r2SCAN run on YNi4Si (space group Cmmm) finished: plasma energy ħω_p = 4.4 eV, Fermi velocity v_F (rms) = 0.42 ×10⁶ m/s, N(E_F) for both spins = 0.58 per eV per atom, λ_e-ph = 0.27, electron-phonon coupling parameter for transport = 0.27, phonon energy at 50% of the integrated transport EPC strength λ_tr = 20 meV
r2SCAN run on MgPt5As (space group P4/mmm) finished: plasma energy ħω_p = 4.3 eV, Fermi velocity v_F (rms) = 0.54 ×10⁶ m/s, N(E_F) for both spins = 0.39 per eV per atom, λ_e-ph = 0.24, electron-phonon coupling parameter for transport = 0.25, phonon energy at 50% of the integrated transport EPC strength λ_tr = 11 meV
r2SCAN run on half-Heusler NiZnSb finished: plasma energy ħω_p = 6.8 eV, Fermi velocity v_F (rms) = 0.91 ×10⁶ m/s, N(E_F) for both spins = 0.36 per eV per atom, λ_e-ph = 0.32, electron-phonon coupling parameter for transport = 0.31, phonon energy at 50% of the integrated transport EPC strength λ_tr = 16 meV
r2SCAN run on Zr5CSb3 (space group P63/mcm) finished: ħω_p,a = 1.9 eV, ω_p (E ∥ c) = 2.8 eV
r2SCAN run on Zr2Al3 (space group Fdd2) finished: plasma energy ħω_p = 3.2 eV, Fermi velocity v_F (rms) = 0.38 ×10⁶ m/s, N(E_F) for both spins = 0.49 per eV per atom, λ_e-ph = 0.32, electron-phonon coupling parameter for transport = 0.33, phonon energy at 50% of the integrated transport EPC strength λ_tr = 19 meV
r2SCAN run on ThNi2H2 (space group P6/mmm) finished: ħω_p,a = 4.7 eV, ω_p (E ∥ c) = 6.3 eV
r2SCAN run on CsCl-type ScAl finished: plasma energy ħω_p = 3.7 eV, Fermi velocity v_F (rms) = 0.52 ×10⁶ m/s, N(E_F) for both spins = 0.36 per eV per atom, λ_e-ph = 0.18, electron-phonon coupling parameter for transport = 0.19, phonon energy at 50% of the integrated transport EPC strength λ_tr = 22 meV
PBEsol + spin-orbit coupling run on CaAuIn2 (space group Cmcm) finished: plasma energy ħω_p = 4.3 eV, Fermi velocity v_F (rms) = 0.73 ×10⁶ m/s, electron–phonon coupling-weighted log-average phonon energy ħω_log = 9.7 meV, Allen–Dynes root-mean-square phonon frequency ω_2 = 13 meV, product λ⟨ω²⟩ of electron-phonon coupling strength and mean-square phonon energy = 42 meV², energy below which phonons contribute 50% of the EPC constant λ = 10 meV
r2SCAN run on D019 WIr3 finished: plasma energy ħω_p = 5.1 eV, Fermi velocity v_F (rms) = 0.52 ×10⁶ m/s, N(E_F) for both spins = 0.52 per eV per atom, λ_e-ph = 0.40, electron-phonon coupling parameter for transport = 0.41, phonon energy at 50% of the integrated transport EPC strength λ_tr = 19 meV
r2SCAN run on hexagonal divanadium nitride finished: plasma energy ħω_p = 3.5 eV, Fermi velocity v_F (rms) = 0.30 ×10⁶ m/s, electron–phonon coupling-weighted log-average phonon energy ħω_log = 27 meV, Allen–Dynes root-mean-square phonon frequency ω_2 = 33 meV, product λ⟨ω²⟩ of electron-phonon coupling strength and mean-square phonon energy = 500 meV², energy below which phonons contribute 50% of the EPC constant λ = 26 meV
r2SCAN run on Li2AgIn (space group F-43m) finished: plasma energy ħω_p = 7.5 eV, Fermi velocity v_F (rms) = 1.11 ×10⁶ m/s, N(E_F) for both spins = 0.31 per eV per atom, λ_e-ph = 0.41, electron-phonon coupling parameter for transport = 0.40, phonon energy at 50% of the integrated transport EPC strength λ_tr = 13 meV
r2SCAN run on PrPdIn (space group P-62m) finished: ħω_p,a = 3.0 eV, ω_p (E ∥ c) = 4.4 eV
r2SCAN run on NiRhAs (space group P4/nmm) finished: plasma energy ħω_p = 3.3 eV, Fermi velocity v_F (rms) = 0.64 ×10⁶ m/s, N(E_F) for both spins = 0.13 per eV per atom, λ_e-ph = 0.12, electron-phonon coupling parameter for transport = 0.14, phonon energy at 50% of the integrated transport EPC strength λ_tr = 14 meV
r2SCAN run on Ti4P3 (space group I-43d) finished: plasma energy ħω_p = 3.1 eV, Fermi velocity v_F (rms) = 0.30 ×10⁶ m/s, electron–phonon coupling-weighted log-average phonon energy ħω_log = 24 meV, Allen–Dynes root-mean-square phonon frequency ω_2 = 27 meV, product λ⟨ω²⟩ of electron-phonon coupling strength and mean-square phonon energy = 450 meV², energy below which phonons contribute 50% of the EPC constant λ = 25 meV
r2SCAN run on LaAu2 (space group P6/mmm) finished: plasma energy ħω_p = 5.0 eV, Fermi velocity v_F (rms) = 0.58 ×10⁶ m/s, electron–phonon coupling-weighted log-average phonon energy ħω_log = 5.7 meV, Allen–Dynes root-mean-square phonon frequency ω_2 = 7.9 meV, product λ⟨ω²⟩ of electron-phonon coupling strength and mean-square phonon energy = 40 meV², energy below which phonons contribute 50% of the EPC constant λ = 5.6 meV
r2SCAN run on SrBi3 (space group Pm-3m) finished: plasma energy ħω_p = 6.6 eV, Fermi velocity v_F (rms) = 1.10 ×10⁶ m/s, electron–phonon coupling-weighted log-average phonon energy ħω_log = 4.2 meV, Allen–Dynes root-mean-square phonon frequency ω_2 = 5.3 meV, product λ⟨ω²⟩ of electron-phonon coupling strength and mean-square phonon energy = 39 meV², energy below which phonons contribute 50% of the EPC constant λ = 3.9 meV
r2SCAN run on Sc3NiC4 (space group Immm) finished: plasma energy ħω_p = 2.6 eV, Fermi velocity v_F (rms) = 0.37 ×10⁶ m/s, N(E_F) for both spins = 0.22 per eV per atom, λ_e-ph = 0.27, electron-phonon coupling parameter for transport = 0.28, phonon energy at 50% of the integrated transport EPC strength λ_tr = 45 meV
PBEsol + spin-orbit coupling run on Nb2W3Mo2 (space group R-3m) finished: plasma energy ħω_p = 6.6 eV, Fermi velocity v_F (rms) = 0.77 ×10⁶ m/s, electron–phonon coupling-weighted log-average phonon energy ħω_log = 21 meV, Allen–Dynes root-mean-square phonon frequency ω_2 = 23 meV, product λ⟨ω²⟩ of electron-phonon coupling strength and mean-square phonon energy = 120 meV², energy below which phonons contribute 50% of the EPC constant λ = 22 meV
PBEsol + spin-orbit coupling run on CuAu-type NaBi finished: plasma energy ħω_p = 5.6 eV, Fermi velocity v_F (rms) = 1.02 ×10⁶ m/s, N(E_F) for both spins = 0.31 per eV per atom, λ_e-ph = 0.47, electron-phonon coupling parameter for transport = 0.63, phonon energy at 50% of the integrated transport EPC strength λ_tr = 6.6 meV; vs expt.: electron–phonon coupling constant 0.62 (tetragonal, by McMillan's formula, heat capacity with McMillan formula)
r2SCAN run on LaPd2Al2 (space group P4/nmm) finished: plasma energy ħω_p = 4.3 eV, Fermi velocity v_F (rms) = 0.43 ×10⁶ m/s, N(E_F) for both spins = 0.77 per eV per atom, λ_e-ph = 1.05, electron-phonon coupling parameter for transport = 1.00, phonon energy at 50% of the integrated transport EPC strength λ_tr = 9.0 meV
r2SCAN run on Ca3Al2Si2 (space group Immm) finished: plasma energy ħω_p = 2.6 eV, Fermi velocity v_F (rms) = 0.52 ×10⁶ m/s, N(E_F) for both spins = 0.24 per eV per atom, λ_e-ph = 0.25, electron-phonon coupling parameter for transport = 0.26, phonon energy at 50% of the integrated transport EPC strength λ_tr = 21 meV
r2SCAN run on SrPd3Ag2 (space group P6/mmm) finished: ħω_p,a = 4.1 eV, ω_p (E ∥ c) = 4.8 eV
r2SCAN run on NiIrZn2 (space group P4/mmm) finished: ħω_p,a = 5.8 eV, ω_p (E ∥ c) = 5.1 eV
PBEsol + spin-orbit coupling run on Ni2AuSn4 (space group R-3m) finished: ħω_p,a = 6.3 eV, ω_p (E ∥ c) = 4.2 eV
r2SCAN run on Ti3GeO (space group Cmcm) finished: plasma energy ħω_p = 2.9 eV, Fermi velocity v_F (rms) = 0.30 ×10⁶ m/s, electron–phonon coupling-weighted log-average phonon energy ħω_log = 26 meV, Allen–Dynes root-mean-square phonon frequency ω_2 = 33 meV, product λ⟨ω²⟩ of electron-phonon coupling strength and mean-square phonon energy = 480 meV², energy below which phonons contribute 50% of the EPC constant λ = 28 meV
PBEsol + spin-orbit coupling run on lanthanum ditelluride (LaTe2) (space group Pma2) finished: plasma energy ħω_p = 4.5 eV, Fermi velocity v_F (rms) = 1.08 ×10⁶ m/s, N(E_F) for both spins = 0.21 per eV per atom, λ_e-ph = 0.59, electron-phonon coupling parameter for transport = 0.95, phonon energy at 50% of the integrated transport EPC strength λ_tr = 6.8 meV
PBEsol + spin-orbit coupling run on vulcanite cupric telluride (space group Pmmn) finished: ħω_p,a = 7.6 eV, ħω_p,b = 4.6 eV, ω_p (E ∥ c) = 1.4 eV
PBEsol + spin-orbit coupling run on Ta2Se (space group P4/nmm) finished: plasma energy ħω_p = 2.3 eV, Fermi velocity v_F (rms) = 0.22 ×10⁶ m/s, N(E_F) for both spins = 0.76 per eV per atom, λ_e-ph = 0.70, electron-phonon coupling parameter for transport = 0.68, phonon energy at 50% of the integrated transport EPC strength λ_tr = 13 meV; vs expt.: electron–phonon coupling constant 0.61 (layered tetragonal, tP6, ceramic, by McMillan's formula, heat capacity with McMillan equation)
r2SCAN run on LaMgPdGe2 (space group I-4m2) finished: plasma energy ħω_p = 3.9 eV, Fermi velocity v_F (rms) = 0.66 ×10⁶ m/s, N(E_F) for both spins = 0.27 per eV per atom, λ_e-ph = 0.27, electron-phonon coupling parameter for transport = 0.27, phonon energy at 50% of the integrated transport EPC strength λ_tr = 13 meV
r2SCAN run on B2 RuGa (space group Pm-3m) finished: plasma energy ħω_p = 7.6 eV, Fermi velocity v_F (rms) = 0.58 ×10⁶ m/s, N(E_F) for both spins = 0.88 per eV per atom, λ_e-ph = 0.50, electron-phonon coupling parameter for transport = 0.57, phonon energy at 50% of the integrated transport EPC strength λ_tr = 15 meV
r2SCAN run on Nb10Si6C (space group P-31m) finished: ħω_p,a = 3.4 eV, ω_p (E ∥ c) = 3.5 eV
r2SCAN run on ScAg4 (space group I4/m) finished: plasma energy ħω_p = 4.4 eV, Fermi velocity v_F (rms) = 0.59 ×10⁶ m/s, N(E_F) for both spins = 0.38 per eV per atom, λ_e-ph = 0.16, electron-phonon coupling parameter for transport = 0.17, phonon energy at 50% of the integrated transport EPC strength λ_tr = 13 meV